| Formula | Space group | Case | Theory | Remark | Result | experiment |
|---|---|---|---|---|---|---|
| Ba2As | Fm-3m | neutral As vacancy, 24-atom cell, As-rich | DFT (r2SCAN) | - | formation energy 4.05 eV | - |
| Hf₆GaBi₂ | P6̄2m, no. 189 | neutral Hf vacancy (11-fold site), 27 atoms per supercell, pure elements as reference | OFR2 | doubtful: it includes the strain energy of another functional's geometry | formation energy 1.88 eV | - |
| ilmenite-type ZnGeO₃ | R3̄, no. 148 | Co incorporated on the Zn sublattice, dopant: Co, 12.5% | PBEsol+DMFT | - | largest lasting moment of a d shell in the paramagnet 2.882 μB; largest instantaneous moment of a d shell 2.904 μB | - |
| 1T-ZrTe₂ | P3̄m1, no. 164 | Re incorporated on the Zr sublattice, 1-in-9 replacement | optB86b-vdW | doubtful: it includes the strain energy of another functional's geometry | substitution energy 3.91 eV | - |
| SnGe₂Te₆ | C2/c, no. 15 | - | DFT (LDA) | doubtful: it includes the strain energy of another functional's geometry | formation energy 0.05 eV/atom | - |
| Mg2Zn6SeS3Te4 | Fmm2 | - | DFT (PBEsol) | - | energy of mixing from MgZn3Se2Te2 and MgZn3S2Te2 in the Pmm2 structure 4.970 meV/atom | - |
| Ca3Zn2Ga | P-3m1 | (10-10) surface, 13.3 Å film | MACE-MPA-0 (machine-learned potential) | - | surface energy 0.71 J/m2 | - |
| (100) ZrSe₂ surface | Pca2₁, no. 29 | d_slab = 10.0 Å | rev-vdW-DF2 | - | ionization energy 4.43 eV | ZrSe2 (P-3m1): ionisation energy = 6.12 eV (single crystal, (001) face, photoemission) |
| In₂GaP₃ | C2/m, no. 12 | - | DFT (r2SCAN) | - | volume 19.5 Å³/atom | - |
| LiCuIn₂S₄ | I4̄, no. 82 | neutral In antisite on the Cu site, supercell size: 40 atoms | DD-RSH-CAM | - | theoretical widest gap near the Fermi level 1.477 eV; theoretical gap between filled and empty levels 1.301 eV | - |
| PtNiGa | C2/m, no. 12 | - | DFT (PBEsol) | - | lowest optical phonon at the zone centre (negative if imaginary) 84.97 cm⁻¹ | - |
| Ba₂Pt₆SiAs | R3̄m, no. 166 | - | MACE-MPA-0 (machine-learned potential) | - | lowest optical phonon at the zone centre (negative if imaginary) 42.19 cm⁻¹ | - |